First-principles data

Q: What does GGA-PBEsol give for Li2SrSnS4 (I-42m, no. 121) (+2.4% uniaxial strain along [100], other dimensions held) (remark: without LO-TO splitting)?
A: The top zone-centre optical mode is 366 cm-1.

Q: What does LDA give for scrutinyite (PbO2) (remark: doubtful: it relaxed to a cell whose proportions differ from the given one's by over 8%; without LO-TO splitting)?
A: The top zone-centre optical mode is 590 cm-1.
Measurements on PbO2 (P42/mnm) find a highest zone-centre phonon of 653 cm⁻¹ (Raman).

Q: What does PET-OMat-S (machine-learned potential) give for body-centered tetragonal ZnO (-2.25% uniaxial strain along [100]) (remark: without LO-TO splitting)?
A: The top zone-centre optical mode is 553 cm-1.
As measured, ZnO (P63mc) has a highest zone-centre phonon of 552 cm⁻¹ (the silent B1 mode, at 10 K, by inelastic neutron scattering, on a single crystal).

Task: estimate the PET-OMat-S (machine-learned potential) result for ordered ZnS0.5Se0.5 (P3m1, no. 156) (-0.75% uniaxial strain along [11-20]) (remark: without LO-TO splitting).
Answer: top zone-centre optical mode 282 cm-1

Task: estimate the GGA-PBEsol result for ordered Ge0.75Si0.25O2 (Cmmm, no. 65) (+1% biaxial strain in the (001) plane) (remark: without LO-TO splitting).
Answer: top zone-centre optical mode 826 cm-1

Q: What does GGA-PBE give for KTlI2 (P-3m1, no. 164) (remark: without LO-TO splitting)?
A: The top zone-centre optical mode is 106 cm-1.

Task: estimate the PET-OMAD-S (machine-learned potential) result for In2GaAs3 (Imm2, no. 44) (on the lattice of In2GaSb3) (remark: without LO-TO splitting).
Answer: top zone-centre optical mode 179 cm-1

Task: estimate the RPBE result for ordered Al0.5Ga0.5As (P3m1, no. 156) (remark: without LO-TO splitting).
Answer: top zone-centre optical mode 337 cm-1

Q: What does PET-MAD-S 1.6 (machine-learned potential) give for Ti3Ge2Si (P63/mmc, no. 194) (remark: without LO-TO splitting)?
A: The top zone-centre optical mode is 382 cm-1.

Q: What does GGA-PBE give for Sb3AlAs4 (Pmm2, no. 25) (remark: without LO-TO splitting)?
A: The top zone-centre optical mode is 284 cm-1.

Q: What does revPBE give for B2 NbRu (Pm-3m) (on the lattice of HfRu) (remark: without LO-TO splitting)?
A: The top zone-centre optical mode is 79 cm-1.

Task: estimate the GFN1-xTB (tight binding) result for Ge3C (P-4m2, no. 115) (remark: without LO-TO splitting).
Answer: top zone-centre optical mode 489 cm-1

Q: What does LDA give for SnGeO4 (Cmmm) (+2% biaxial strain in the (001) plane, other dimensions held) (remark: without LO-TO splitting)?
A: The top zone-centre optical mode is 742 cm-1.

Q: What does PET-OMat-S (machine-learned potential) give for KRbInLiCl6 (F-43m, no. 216) (remark: without LO-TO splitting)?
A: The top zone-centre optical mode is 279 cm-1.

Q: What does PET-OMat-S (machine-learned potential) give for Sn3Se2Te (I4/mmm, no. 139) (on the lattice of Pb3Se2Te) (remark: without LO-TO splitting)?
A: The top zone-centre optical mode is 96 cm-1.

Task: estimate the SevenNet-0 (machine-learned potential) result for Y2GeSiO7 (Cm, no. 8) (remark: without LO-TO splitting).
Answer: top zone-centre optical mode 984 cm-1